DFT results

cubic Y2O3 (space group Ia-3)
functional: an estimate of Ce³⁺'s light (r2SCAN+U ΔSCF and a learned potential's force constants)
estimated Ce³⁺ Stokes shift: 0.46 eV
predicted full width at half maximum of each of the two Ce³⁺ emission sub-bands at 300 K: 293 meV

LiSr₂O₂Cl (space group R3̄m)
functional: an estimate of Ce³⁺'s light (PBEsol ΔSCF and a learned potential's force constants)
estimated Ce³⁺ Stokes shift: 1.04 eV
predicted full width at half maximum of each of the two Ce³⁺ emission sub-bands at 300 K: 414 meV

Sr₂PoTe (space group P4/nmm)
functional: an estimate of Ce³⁺'s light (r2SCAN+U ΔSCF and a learned potential's force constants)
estimated Ce³⁺ Stokes shift: 0.05 eV
predicted full width at half maximum of each of the two Ce³⁺ emission sub-bands at 300 K: 83 meV

sodium gadolinium sulfide (space group R3̄m)
functional: an estimate of Ce³⁺'s light (PBEsol ΔSCF and a learned potential's force constants)
estimated Ce³⁺ Stokes shift: 0.23 eV
predicted full width at half maximum of each of the two Ce³⁺ emission sub-bands at 300 K: 191 meV

Y2O2(O2) (space group C2/m)
functional: an estimate of Ce³⁺'s light (r2SCAN+U ΔSCF and a learned potential's force constants)
estimated Ce³⁺ Stokes shift: 0.42 eV
predicted full width at half maximum of each of the two Ce³⁺ emission sub-bands at 300 K: 299 meV

Y₂SiO₄(CO₃) (space group P1̄)
functional: an estimate of Ce³⁺'s light (r2SCAN+U ΔSCF and a learned potential's force constants)
estimated Ce³⁺ Stokes shift: 0.24 eV
predicted full width at half maximum of each of the two Ce³⁺ emission sub-bands at 300 K: 203 meV

NaYI₄ (space group P2/c)
functional: an estimate of Ce³⁺'s light (r2SCAN+U ΔSCF and a learned potential's force constants)
estimated Ce³⁺ Stokes shift: 0.11 eV
predicted full width at half maximum of each of the two Ce³⁺ emission sub-bands at 300 K: 125 meV

BaMg2Si2O7 (space group Cmcm)
functional: an estimate of Ce³⁺'s light (r2SCAN+U ΔSCF and a learned potential's force constants)
estimated Ce³⁺ Stokes shift: 0.39 eV
predicted full width at half maximum of each of the two Ce³⁺ emission sub-bands at 300 K: 247 meV

Na₃GdI₃Br₃ (space group R3)
functional: an estimate of Ce³⁺'s light (r2SCAN+U ΔSCF and a learned potential's force constants)
estimated Ce³⁺ Stokes shift: 0.14 eV
predicted full width at half maximum of each of the two Ce³⁺ emission sub-bands at 300 K: 142 meV

HeCa₃Al₂O₆ (space group I4/mmm)
functional: an estimate of Ce³⁺'s light (r2SCAN+U ΔSCF and a learned potential's force constants)
estimated Ce³⁺ Stokes shift: 0.56 eV
predicted full width at half maximum of each of the two Ce³⁺ emission sub-bands at 300 K: 308 meV

SrYF5 (space group C2/c)
functional: an estimate of Ce³⁺'s light (r2SCAN+U ΔSCF and a learned potential's force constants)
estimated Ce³⁺ Stokes shift: 0.30 eV
predicted full width at half maximum of each of the two Ce³⁺ emission sub-bands at 300 K: 222 meV

Ca₂(O₂)F₂ (space group C2/m)
functional: an estimate of Ce³⁺'s light (r2SCAN+U ΔSCF and a learned potential's force constants)
estimated Ce³⁺ Stokes shift: 0.60 eV
predicted full width at half maximum of each of the two Ce³⁺ emission sub-bands at 300 K: 331 meV

BaSiN₂ (space group Cmce)
functional: an estimate of Ce³⁺'s light (PBEsol ΔSCF and a learned potential's force constants)
estimated Ce³⁺ Stokes shift: 0.35 eV
predicted full width at half maximum of each of the two Ce³⁺ emission sub-bands at 300 K: 242 meV

calcite (calcium carbonate)
functional: an estimate of Ce³⁺'s light (r2SCAN+U ΔSCF and a learned potential's force constants)
estimated Ce³⁺ Stokes shift: 0.28 eV
predicted full width at half maximum of each of the two Ce³⁺ emission sub-bands at 300 K: 213 meV

CaLu₂O₄ (space group Pnma)
functional: an estimate of Ce³⁺'s light (r2SCAN+U ΔSCF and a learned potential's force constants)
estimated Ce³⁺ Stokes shift: 0.38 eV
predicted full width at half maximum of each of the two Ce³⁺ emission sub-bands at 300 K: 244 meV

gadolinium oxyorthosilicate (space group Pnma)
functional: an estimate of Ce³⁺'s light (PBEsol ΔSCF and a learned potential's force constants)
estimated Ce³⁺ Stokes shift: 0.18 eV
predicted full width at half maximum of each of the two Ce³⁺ emission sub-bands at 300 K: 177 meV